According to r²SCAN, Al4La2O15Sr6 (space group Cmc2_1) has an atomic volume of 14.1 Å^3/atom.

According to GGA-PBEsol, MgGe (space group P4/mmm) has an atomic volume of 18.7 Å^3/atom.

At the r²SCAN level, wurtzite AlAs (space group P63mc) shows an atomic volume of 22.9 Å^3/atom. When AlAs (F-43m) is measured, the volume is 22.67 Å³/atom (diffraction).

According to GGA-PBEsol, MgN4Sc3 (space group Pm-3m) has an atomic volume of 11.0 Å^3/atom.

According to r²SCAN, pyrochlore-type O3W has an atomic volume of 16.8 Å^3/atom. In the lab, O3W (P21/c) shows a volume of 13.22 Å³/atom (diffraction).

According to r²SCAN, IrNb6Si (space group Pmna) has an atomic volume of 16.8 Å^3/atom.

According to r2SCAN+rVV10, ordered GaTe0.5Se0.5 (space group P6_3mc) has an atomic volume of 27.5 Å^3/atom.

According to r2SCAN+rVV10, AlSiZr2 (space group Amm2) has an atomic volume of 18.7 Å^3/atom.

According to r²SCAN, Cd3Cu2Rb10Sb2Sn3 (space group Cmcm) has an atomic volume of 39.7 Å^3/atom.

According to r²SCAN, SrCa3Cd2 (space group P6/mmm) has an atomic volume of 38.7 Å^3/atom.

According to HSE06+D3, NaO5SiTa (space group C2/c) has an atomic volume of 11.9 Å^3/atom.

According to r²SCAN, TcOsGa2AlGe (space group C2) has an atomic volume of 14.1 Å^3/atom.